{"compound": "K2LiMoO3F3", "space_group": "R3", "method": "HSE06", "calculated density [g/cm3]": 3.080, "average distance from each atom to its closest neighbor [Å]": 2.054, "unit-cell edge length a [Å]": 5.592, "unit-cell parameter c [Å]": 17.08, "⟨dNN⟩ (K site, 6-fold coordination) [Å]": 2.676}
{"compound": "Mn7Co", "space_group": "I4/mmm", "method": "PBEsol", "calculated density [g/cm3]": 8.760, "average distance from each atom to its closest neighbor [Å]": 2.442, "unit-cell edge length a [Å]": 3.488, "unit-cell parameter c [Å]": 13.82, "⟨dNN⟩ (Co site, 12-fold coordination) [Å]": 2.458}
{"compound": "Pd2CuIn", "space_group": "Fm-3m", "method": "r²SCAN", "calculated density [g/cm3]": 10.59, "average distance from each atom to its closest neighbor [Å]": 2.711, "unit-cell edge length a [Å]": 6.261, "⟨dNN⟩ (In site, 8-fold coordination) [Å]": 2.711}
{"compound": "C10Cl8", "space_group": "P2_1/c", "method": "r²SCAN+D3(BJ)", "calculated density [g/cm3]": 2.061, "average distance from each atom to its closest neighbor [Å]": 1.536, "unit-cell edge length a [Å]": 10.94, "b-axis length [Å]": 6.220, "unit-cell parameter c [Å]": 10.79, "cell angle beta (conventional cell) [degrees]": 117.7}
{"compound": "Cu2CdSnS4", "space_group": "Aem2", "method": "r²SCAN", "calculated density [g/cm3]": 4.718, "average distance from each atom to its closest neighbor [Å]": 2.325, "unit-cell edge length a [Å]": 7.854, "b-axis length [Å]": 7.929, "unit-cell parameter c [Å]": 11.00, "⟨dNN⟩ (Cd site, 4-fold coordination) [Å]": 2.561, "lab value": "Cu2CdSnS4 (tetragonal, I-42m): density = 4.77 g/cm³ (X-ray density)"}
{"compound": "W4Ir3RhCo2", "space_group": "C2", "method": "PBEsol", "calculated density [g/cm3]": 18.32, "average distance from each atom to its closest neighbor [Å]": 2.631, "unit-cell edge length a [Å]": 4.654, "b-axis length [Å]": 13.53, "unit-cell parameter c [Å]": 4.655, "cell angle beta (conventional cell) [degrees]": 108.5}
{"compound": "PtAsS", "space_group": "P2_13", "method": "r²SCAN", "calculated density [g/cm3]": 9.342, "average distance from each atom to its closest neighbor [Å]": 2.372, "unit-cell edge length a [Å]": 5.989, "⟨dNN⟩ (As site, 4-fold coordination) [Å]": 2.448, "lab value": "a = 5.929 Å"}
{"compound": "Nb3W4Mo", "space_group": "I4/mmm", "system": "I4/mmm ordered phase, 42% dissimilar pairs", "method": "r²SCAN", "calculated density [g/cm3]": 13.92, "average distance from each atom to its closest neighbor [Å]": 2.772, "unit-cell edge length a [Å]": 4.537, "unit-cell parameter c [Å]": 25.73}
{"compound": "Ir2NiCu5", "space_group": "C2/m", "method": "PBEsol", "calculated density [g/cm3]": 12.90, "average distance from each atom to its closest neighbor [Å]": 2.508, "unit-cell edge length a [Å]": 5.297, "b-axis length [Å]": 8.635, "unit-cell parameter c [Å]": 5.016, "cell angle beta (conventional cell) [degrees]": 121.4}
{"compound": "Hf3Zr2MnGaSb2", "space_group": "Amm2", "system": "spins alternating (001) planes", "method": "r²SCAN", "calculated density [g/cm3]": 9.374, "average distance from each atom to its closest neighbor [Å]": 2.809}
{"compound": "CrIr3", "space_group": "Cmcm", "method": "PBEsol", "calculated density [g/cm3]": 19.58, "average distance from each atom to its closest neighbor [Å]": 2.622, "unit-cell edge length a [Å]": 5.377, "b-axis length [Å]": 9.311, "unit-cell parameter c [Å]": 4.261, "⟨dNN⟩ (Cr site, 12-fold coordination) [Å]": 2.655}
{"compound": "Sc2YAlN4", "space_group": "Cm", "method": "PBEsol", "calculated density [g/cm3]": 4.771, "average distance from each atom to its closest neighbor [Å]": 2.144, "unit-cell edge length a [Å]": 10.45, "b-axis length [Å]": 3.152, "unit-cell parameter c [Å]": 5.595, "cell angle beta (conventional cell) [degrees]": 98.65}
{"compound": "Cd2Sn2SeS3", "space_group": "I4/mmm", "method": "r²SCAN", "calculated density [g/cm3]": 5.754, "average distance from each atom to its closest neighbor [Å]": 2.796, "unit-cell edge length a [Å]": 5.715, "unit-cell parameter c [Å]": 11.26, "⟨dNN⟩ (Cd site, 6-fold coordination) [Å]": 2.844}
{"compound": "Nb2AuAl3", "space_group": "R-3m", "method": "r²SCAN", "calculated density [g/cm3]": 8.009, "average distance from each atom to its closest neighbor [Å]": 2.669, "unit-cell edge length a [Å]": 5.205, "unit-cell parameter c [Å]": 12.29, "⟨dNN⟩ (Au site, 6-fold coordination) [Å]": 2.541}
{"compound": "Re8Ge", "space_group": "I4/mmm", "method": "r²SCAN", "calculated density [g/cm3]": 19.43, "average distance from each atom to its closest neighbor [Å]": 2.648, "unit-cell edge length a [Å]": 8.256, "unit-cell parameter c [Å]": 3.917, "⟨dNN⟩ (Re site, 12-fold coordination) [Å]": 2.751}
{"compound": "K2MgCl2Br2", "space_group": "I4/mmm", "method": "r²SCAN", "calculated density [g/cm3]": 2.748, "average distance from each atom to its closest neighbor [Å]": 2.765, "unit-cell edge length a [Å]": 4.941, "unit-cell parameter c [Å]": 16.50, "⟨dNN⟩ (Mg site, 6-fold coordination) [Å]": 2.541}